According to DFT (LDA), InScY$_{2}$N$_{4}$ [P2/m] has a calculated smallest direct gap of 0.635 eV.
According to HSE06@PBE, GeSi$_{2}$N$_{4}$ [Cc] (+1% biaxial strain in the (010) plane, other dimensions held) has a calculated smallest direct gap of 4.495 eV.
At the GW (G0W0 from PBE) level, Al$_{3}$ScN$_{4}$ [P-43m] shows a calculated smallest direct gap of 4.808 eV.
At the DFT-HSE06 level, HgCdSTe [P3m1] (-1.2% uniaxial strain along [0001]) shows a calculated smallest direct gap of 0.458 eV.
According to GW (G0W0 from PBE), zirconium trisulfide (ZrS$_{3}$) [P2$_{1}$/m] has a calculated smallest direct gap of 2.064 eV. In the lab, ZrS3 (P21/m) shows a smallest direct gap of 2.57 eV (ZrSe3 type, single crystal, E perpendicular to b, optical absorption).
At the DFT-HSE06 level, antifluorite magnesium silicide shows a calculated smallest direct gap of 2.607 eV. Measurements on Mg2Si (Fm-3m) find a smallest direct gap of 2.17 eV.
At the DFT-r2SCAN level, gallium(III) sulfide (Ga$_{2}$S$_{3}$) [R-3c] shows a calculated smallest direct gap of 1.373 eV. Experimentally, Ga2S3 (α, monoclinic, Cc) has an optical gap of 3.44 eV.
At the HSEsol level, BaB$_{2}$ZrO$_{6}$ [R-3] (-2% biaxial strain in the (0001) plane) shows a calculated smallest direct gap of 6.492 eV.
According to DFT-PBEsol, potassium lutetium sulfide (KLuS$_{2}$) [R-3m] (-1.5% biaxial strain in the (10-10) plane) has a calculated smallest direct gap of 2.854 eV.
At the DFT-r2SCAN level, Li2GaInO4 [C2/m] shows a calculated smallest direct gap of 3.777 eV.
At the PBE0@PBE level, NaCl-type silver iodide shows a calculated smallest direct gap of 4.287 eV. When AgI (P63mc) is measured, the band gap is 2.8 eV.
At the GW (G0W0 from PBE) level, tin dioxide (SnO$_{2}$) [P4$_{2}$/nmc] shows a calculated smallest direct gap of 2.169 eV. In the lab, SnO2 (rutile, P42/mnm) shows a band gap of 3.8 eV (powder, UV-vis-NIR diffuse reflectance).
At the DFT-HSE06 level, PbZnSe2 [P-6m2] shows a calculated smallest direct gap of 0.775 eV.
According to DFT-PBEsol, Zn$_{2}$SeTe [R3m] (+3% uniaxial strain along [0001], other dimensions held) has a calculated smallest direct gap of 0.353 eV. When unstrained ZnSe0.5Te0.5 (alloy, F-43m) is measured, the band gap is 2.3 eV.
According to DFT-HSE06, silver plumbite (Ag$_{2}$PbO$_{2}$) [C2/c] has a calculated smallest direct gap of 2.510 eV.
According to DFT-PBEsol, KBe2BO3F2 [R32] (at 10 GPa) has a calculated smallest direct gap of 7.910 eV. Experiment gives KBe2BO3F2 (R32) at ambient pressure an optical gap of 9.7 eV (7 K, lowest).
At the r2SCAN+rVV10 level, indium(I) bromide (InBr) [Cmcm] shows a calculated smallest direct gap of 1.461 eV. In the lab, InBr (Cmcm) shows a smallest direct gap of 2.33 eV (2 K, polarised reflection).
At the PBE0 level, TiSi3O8 [C2/m] shows a calculated smallest direct gap of 4.365 eV.
At the DFT-PBEsol level, a 2D slab of Hf$_{2}$S$_{2}$SeTe (+1.2% biaxial strain in its plane) (remark: doubtful: the gap is so narrow that the bands may be crossed or inverted) shows a calculated smallest direct gap of 0.123 eV.
At the PBE+D3(BJ) level, Rb$_{2}$Mg$_{2}$SbBi [P4mm] (on the lattice of K2Mg2SbBi) shows a calculated smallest direct gap of 1.092 eV.
According to B3LYP, GaIn$_{3}$Se$_{3}$S [P3m1] (-1.5% biaxial strain in the (0001) plane) has a calculated smallest direct gap of 1.886 eV.
According to DFT-HSE06, HfZr2TiO8 [Cmmm] (-3% biaxial strain in the (001) plane, other dimensions held) has a calculated smallest direct gap of 4.374 eV.
At the PBE0@PBE level, tantalum pentoxide (Ta$_{2}$O$_{5}$) [Pbam] shows a calculated smallest direct gap of 5.549 eV. In the lab, Ta2O5 (Amm2) shows a band gap of 4.0 eV (powder, diffuse reflectance).
At the PBE+D3(BJ) level, indium monoselenide (InSe) [R3m] (+0.75% biaxial strain in the (0001) plane) shows a calculated smallest direct gap of 0.186 eV. Measurements on unstrained InSe (rhombohedral, R3m) find a smallest direct gap of 1.35 eV.